Y2Au (Pnma): theory against experiment

Volume. In the lab it is 26.05 Å³/atom (293 K, diffraction). Calculations give 25.38 Å³/atom with PET-OMAD-S (machine-learned potential), 25.84 Å³/atom with rev-vdW-DF2, 25.43 Å³/atom with DFT (PBEsol), 26.43 Å³/atom with r2SCAN meta-GGA and 25.95 Å³/atom with r²SCAN+D3(BJ).